Calculated properties

orthorhombic Ga2Mo3B2 (Immm, No. 71) by HSE06 hybrid DFT (remark: doubtful: it includes the strain energy of another functional's geometry) -> excess enthalpy over a mechanical mixture of Immm Mo3B4 and Immm Mo3Ga4 325.7 meV per atom
Nb10Ge7 (P-31m), neutral Nb vacancy (site 1 of 3), 34-atom cell, Nb-rich by PET-MAD-S 1.6 (machine-learned potential) -> defect formation energy 1.80 eV
Mo3InS3 (P63/m), neutral In interstitial, 28-atom cell by DFT-LDA -> calculated gap between the highest occupied and lowest unoccupied levels 0.000 eV
alpha-manganese molybdate (C2/m, No. 12), Al atom occupying a Mn lattice site (site 2 of 2), Al doping level: 12.5% by DD-r2SCANH (remark: not the ground state) -> calculated largest energy gap near the Fermi level 2.748 eV, net μ_spin per cell 34 Bohr magnetons, largest local magnetic moment (spin contribution) 4.358 Bohr magnetons
tetragonal AlCu2Ni (I-4m2, No. 119), (100)-oriented surface, 3.6 Å slab by r2SCAN meta-GGA -> work function 4.46 eV
SbSeCl, Br atom occupying a Cl lattice site in a sheet, 1 out of 12 by MS1 (remark: doubtful) -> ionisation energy 5.89 eV
hexagonal ScRbTe2 (P6_3/mmc, No. 194), neutral Rb self-interstitial, 32-atom host supercell, chemical potentials taken from the elemental phases by r2SCAN meta-GGA -> defect formation energy 1.42 eV
monoclinic ordered Hf0.6Ti0.4SSe (Cm, No. 8), 2D sheet, 1 layer thick by HSE12 -> ionisation energy 6.25 eV
tetragonal ordered Cs0.75K0.25VN2 (P-4m2, No. 115) by OFR2 -> excess enthalpy over a mechanical mixture of Fd-3m CsVN2 and Fd-3m KVN2 -1.846 meV per atom
orthorhombic ordered In0.875Ga0.125P0.5As0.5 (Pmm2, No. 25), S atom occupying an As lattice site (next to 4 In), 1 out of 8 by r2SCAN+D4 (remark: doubtful) -> substitutional energy -0.21 eV
tetragonal Mo2RuVO10 (P4, No. 75), neutral O-site vacancy (next to 1 V), 28-atom host supercell, chemical potentials taken from the elemental phases by DFT (PBEsol) -> defect formation energy 3.19 eV
tetragonal PdNbTi2 (P4/mmm, No. 123) by r2SCAN meta-GGA -> enthalpy of formation -0.34 eV per atom
tetragonal UAsS (P4/nmm, No. 129) by HISS -> magnetization M 0.89 μB per atom [measured: saturation moment per atom = 0.39 μB (4.2 K, spontaneous moment from easy-axis magnetisation)]
triclinic ordered GaTe0.125Se0.625S0.25 (P1, No. 1), Cd atom occupying a Ga lattice site (site 6 of 8), 1 out of 16 by HSE06+D3(BJ) (remark: doubtful) -> net μ_spin per cell 0.500 Bohr magnetons, largest local magnetic moment (spin contribution) 0.060 Bohr magnetons
Pd8GaGe2 (Immm), (001) surface, 5.8 Å film by PET-MAD-S 1.6 (machine-learned potential) -> specific surface energy 1.35 J/m2
RuNi5Cu2 (Immm) by DFT-LDA -> magnetization M 0.03 μB per atom